DFT results

## cubic perovskite SrCoO3 [Pm-3m], -3% biaxial strain in the (001) plane
rSCAN results
volume: 10.7 Å3/atom
measured: unstrained SrCoO3 (Pm-3m): volume 11.23 Å³/atom (diffraction)

## monoclinic LiYO2 [P2_1/c], -2.4% biaxial strain in the (001) plane
PET-OMat-S (machine-learned potential) results
volume: 12.8 Å3/atom
measured: unstrained LiYO2 (P21/c): volume 12.87 Å³/atom (diffraction)

## orthorhombic In4Ga2As3Sb3 [Amm2]
DFT-PBEsol results
volume: 23.9 Å3/atom

## orthorhombic ordered Hf0.5Ti0.5O2 [Pmn2_1], -3% uniaxial strain along [010]
DFT-PBEsol results
volume: 18.2 Å3/atom

## rhombohedral Co2Fe3 [R-3m]
DFT-PBE results
volume: 11.5 Å3/atom

## tetragonal Ba2PbSn3O9 [P4/mmm], +2% uniaxial strain along [100]
DFT-r2SCAN results
volume: 14.1 Å3/atom

## trigonal Ge3C [P3m1]
rev-vdW-DF2 results
volume: 17.9 Å3/atom

## hexagonal TlGaS2 [P-6m2]
r²SCAN+D3(BJ) results
volume: 24.4 Å3/atom

## rhombohedral ordered Mg0.5Zn0.5O [R3m], at 6 GPa
DFT-PBEsol results
volume: 11.4 Å3/atom

## tetrataenite (NiFe)
DFT-PBEsol results
volume: 10.8 Å3/atom
measured: volume 11.49 Å³/atom (diffraction)

## orthorhombic TiGeO4 [Cmmm]
SCAN results
volume: 9.9 Å3/atom

## LaAlPb [I41md]
DFT-PBEsol results
volume: 27.2 Å3/atom